Calculated properties

We ran DFT-PBE on B1 lithium chloride and found that its Hill shear modulus is 20.39 GPa, its Young's modulus (Voigt–Reuss–Hill average) is 50.40 GPa, its elastic tensor component C11 is 51.94 GPa, its elastic tensor component C12 is 21.76 GPa and its elastic tensor component C44 is 24.95 GPa. In experiments on it, the shear modulus is 19.3 GPa, the Young's modulus is 47.97 GPa (NaCl structure, polycrystal, 298 K, Voigt-Reuss-Hill average of single-crystal constants, from single-crystal elastic constants), the C11 is 49.4 GPa (rock-salt, single crystal, 298 K), the C12 is 22.23 GPa (NaCl type, single crystal, 299 K, adiabatic) and the C44 is 24.6 GPa (rock-salt, single crystal, 298 K).
When InYAl2N4 [I-4] is calculated with DFT-PBEsol, the Hill shear modulus is 57.76 GPa, the Young's modulus (Voigt–Reuss–Hill average) is 154.3 GPa, the elastic tensor component C11 is 224.0 GPa, the elastic tensor component C12 is 128.2 GPa and the elastic tensor component C13 is 139.2 GPa.
When zinc blende tin carbide [F-43m] is calculated with DFT-PBEsol, the Hill shear modulus is 87.99 GPa, the Young's modulus (Voigt–Reuss–Hill average) is 216.8 GPa, the elastic tensor component C11 is 210.0 GPa, the elastic tensor component C12 is 97.04 GPa, the elastic tensor component C44 is 118.5 GPa and the highest zone-center phonon frequency of the computed cell is 629.9 cm⁻¹.
We ran PET-OMAD-S (machine-learned potential) on delafossite cuprous aluminate [R-3m] and found that its Hill shear modulus is 76.56 GPa, its Young's modulus (Voigt–Reuss–Hill average) is 201.1 GPa, its Poisson's ratio from the Hill-averaged bulk and shear moduli is 0.314, its longitudinal sound velocity vl (polycrystalline) is 7.414 km/s, its polycrystalline transverse sound velocity is 3.864 km/s and its Debye temperature derived from elastic moduli is 599.1 K.
When zinc-blende GaSb [F-43m] is calculated with DFT-PBE, the Hill shear modulus is 27.74 GPa, the Young's modulus (Voigt–Reuss–Hill average) is 69.20 GPa, the elastic tensor component C11 is 72.61 GPa, the elastic tensor component C12 is 32.10 GPa, the elastic tensor component C44 is 34.25 GPa and the Poisson's ratio from the Hill-averaged bulk and shear moduli is 0.247. In experiments on it, the shear modulus is 34.2 GPa (isotropic average of measured elastic constants), the Young's modulus is 76 GPa (cubic, 298 K), the C11 is 88.5 GPa (cubic, 298 K), the C12 is 40.3 GPa (at 298 K, from ultrasonic wave velocities), the C44 is 43.3 GPa (zincblende, single crystal) and the Poisson's ratio is 0.31 (zincblende).
When Pt5AlP [P4/mmm] is calculated with PET-OMAD-S (machine-learned potential), the Hill shear modulus is 78.05 GPa, the Young's modulus (Voigt–Reuss–Hill average) is 210.4 GPa, the elastic tensor component C11 is 316.6 GPa, the elastic tensor component C12 is 202.7 GPa, the elastic tensor component C13 is 173.5 GPa and the elastic tensor component C33 is 343.3 GPa.
We ran DFT-PBEsol on antifluorite lithium sulfide (under 5 GPa) and found that its Hill shear modulus is 38.54 GPa, its Young's modulus (Voigt–Reuss–Hill average) is 95.40 GPa, its elastic tensor component C11 is 107.0 GPa, its elastic tensor component C12 is 37.43 GPa and its elastic tensor component C44 is 41.25 GPa.
When stannite Cu2ZnGeSe4 [I-42m] is calculated with DFT-PBEsol, the Hill shear modulus is 28.46 GPa, the Young's modulus (Voigt–Reuss–Hill average) is 75.15 GPa, the elastic tensor component C11 is 93.11 GPa, the elastic tensor component C12 is 57.11 GPa, the elastic tensor component C13 is 58.36 GPa and the elastic tensor component C33 is 92.76 GPa.
When YNiSb [F-43m] is calculated with DFT-PBEsol, the Hill shear modulus is 62.10 GPa, the Young's modulus (Voigt–Reuss–Hill average) is 154.7 GPa, the elastic tensor component C11 is 207.9 GPa, the elastic tensor component C12 is 47.87 GPa, the elastic tensor component C44 is 52.36 GPa and the highest zone-center phonon frequency of the computed cell is 209.1 cm⁻¹.
When alpha-germanium telluride [R3m] is calculated with DFT-PBEsol, the Hill shear modulus is 33.41 GPa, the Young's modulus (Voigt–Reuss–Hill average) is 79.96 GPa, the elastic tensor component C11 is 106.6 GPa, the elastic tensor component C12 is 18.14 GPa and the elastic tensor component C13 is 25.62 GPa. Experiment gives it a shear modulus of 23.4 GPa (ultrasonic pulse-echo time of flight) and a Young's modulus of 58.5 GPa (rhombohedral, ceramic, 300 K, derived from ultrasonic sound velocities).
We ran DFT-PBEsol on indium fluoride [R-3c] and found that its Hill shear modulus is 20.51 GPa, its Young's modulus (Voigt–Reuss–Hill average) is 45.07 GPa, its elastic tensor component C11 is 38.42 GPa, its elastic tensor component C12 is -8.17 GPa and its elastic tensor component C13 is 21.02 GPa.
When MoTi2N3 [I4/mmm] is calculated with PET-OMAD-S (machine-learned potential), the Hill shear modulus is 119.5 GPa, the Young's modulus (Voigt–Reuss–Hill average) is 312.9 GPa, the elastic tensor component C11 is 439.9 GPa, the elastic tensor component C12 is 289.4 GPa, the elastic tensor component C13 is 115.7 GPa and the elastic tensor component C33 is 544.6 GPa.
When magnesium oxide is calculated with PET-OMat-S+D3(BJ) (machine-learned potential), the Hill shear modulus is 127.6 GPa, the Young's modulus (Voigt–Reuss–Hill average) is 301.2 GPa, the elastic tensor component C11 is 300.4 GPa, the elastic tensor component C12 is 85.31 GPa, the elastic tensor component C44 is 143.1 GPa and the Poisson's ratio from the Hill-averaged bulk and shear moduli is 0.180. In experiments on MgO (Fm-3m), the shear modulus is 132 GPa (periclase, 298 K, polycrystalline average), the Young's modulus is 320 GPa (cubic), the C11 is 291 GPa (single crystal), the C12 is 95.36 GPa (single crystal, 298 K), the C44 is 155 GPa (periclase, single crystal, 298 K, adiabatic) and the Poisson's ratio is 0.18 (cubic).